Computed values

With HSEsol, we obtain for the (11-20) surface of MgCN2 in P63/mmc (6.5 Å film) a theoretical energy band gap of 4.6 eV.
With HISS, we obtain for ordered Sr0.5Ca2.5Sn5 in Amm2 a theoretical energy band gap of 0.0 eV.
Calculations on the Cd1 Mg2 Se3(010) surface in Cc (film 12.7 angstroms in thickness) with TASK yield a theoretical energy band gap of 3.8 eV.
With HSEsol, we obtain for the Ge1 Pd1 Y2(110) surface in P2_1/m (film 10.0 angstroms in thickness) a theoretical energy band gap of 0.0 eV.
With DD-r²SCANH, we obtain for B1 K2 Li1 P2 in C2/m a theoretical energy band gap of 3.0 eV.
Calculations on the Nb1 Ni3(001) surface in Pmmn (film 13.5 angstroms in thickness) with HSE06 yield a theoretical energy band gap of 0.0 eV.
With HSE06, we obtain for the Ag1 Co3 Ir2(11-20) surface in P3m1 (film 5.3 angstroms in thickness) a theoretical energy band gap of 0.0 eV.
Calculations on the Ir1 Ni1 Sn4(101) surface in P4/mmm (film 14.5 angstroms in thickness) with HSE06 yield a theoretical energy band gap of 0.0 eV.
With HSE06, we obtain for the (001) surface of TiV in P4/nmm (12.9 Å film) a theoretical energy band gap of 0.0 eV.
Calculations on Br2 H1 Tl1 in I4/mcm with HSE06 yield a theoretical energy band gap of 3.4 eV.
Calculations on the La1 Pd1 Si1 Zn2(100) surface in Imm2 (film 8.5 angstroms in thickness) with HSE06 yield a theoretical energy band gap of 0.0 eV.
With WC, we obtain for the Al1 Cu2 Sc3(101) surface in P4/mmm (film 12.3 angstroms in thickness) a theoretical energy band gap of 0.0 eV.
Calculations on the Co3 Ir2 Rh1(11-20) surface in P3m1 (film 5.3 angstroms in thickness) with PBEsol yield a theoretical energy band gap of 0.0 eV.
With PBEsol, we obtain for N3 Ti2 Zr2 in C2/m a theoretical energy band gap of 0.0 eV.
With HSE06, we obtain for the (100) surface of Sc4RuCo in I422 (15.6 Å film) a theoretical energy band gap of 0.0 eV.
Calculations on a (110) film of Cu8Sb (about 11 Å thick, with Au for the outermost Cu) with LDA (VWN) yield a theoretical energy band gap of 0.0 eV.
Calculations on the Au3 Cu1 Hf2(110) surface in P4mm (film 7.4 angstroms in thickness) with HISS yield a theoretical energy band gap of 0.0 eV.
With mBEEF, we obtain for a (110) film of Ga1 Mg1 Ni2 (~8 Å thick, outermost Ga replaced by Al) a theoretical energy band gap of 0.0 eV.
Calculations on the Si1 Ti1 Zr1(100) surface in P4/nmm (film 9.4 angstroms in thickness) with WC yield a theoretical energy band gap of 0.0 eV.
Calculations on a sheet of Ga2SeS in Pm (1 layer) with r²SCAN+rVV10 yield a theoretical energy band gap of 2.7 eV.
With HSE06, we obtain for the (10-10) surface of WRh3 in P63/mmc (4.7 Å film) a theoretical energy band gap of 0.0 eV.
With r²SCAN+D3(BJ)-ATM, we obtain for Ca2 O4 V1 in Pbam a theoretical energy band gap of 1.0 eV.
With vdW-DF3-opt2, we obtain for In1 Se1 in P-1 a theoretical energy band gap of 0.9 eV. Experimentally, In1 Se1 (γ, R3m) has a band gap of 1.29 eV.
Calculations on a (001) film of BaSr (about 10 Å thick) with HSE06 yield a theoretical energy band gap of 0.0 eV.
With LDA, we obtain for the Nb1 Ti2 Zn3(110) surface in P4/mmm (film 7.9 angstroms in thickness) a theoretical energy band gap of 0.0 eV.
With HSE06, we obtain for Co1 La1 O3 in Pnma a theoretical energy band gap of 2.7 eV. In experiments on Co1 La1 O3 (rhombohedral distorted perovskite, R-3c), the band gap is 0.6 eV.
With mTASK, we obtain for the Ga1 In2 Zr1(100) surface in I4/mmm (film 4.1 angstroms in thickness) a theoretical energy band gap of 0.0 eV.
With r²SCAN+D3(BJ)-ATM, we obtain for HfZrTaNbSn2 in C2 a theoretical energy band gap of 0.0 eV.
With rev-vdW-DF2, we obtain for the (100) surface of NbWMo4 in Cmm2 (9.5 Å film) a theoretical energy band gap of 0.0 eV.
With r²SCAN, we obtain for the Ag1 Ca5(010) surface in C2/m (film 7.7 angstroms in thickness) a theoretical energy band gap of 0.0 eV.
Calculations on Cu5 Ru1 in C2/m with rMS-RPBEl yield a theoretical energy band gap of 0.0 eV.
Calculations on the Al6 Co2 Ni3 Pt1(100) surface in P2/m (film 12.2 angstroms in thickness) with HSE06 yield a theoretical energy band gap of 0.0 eV.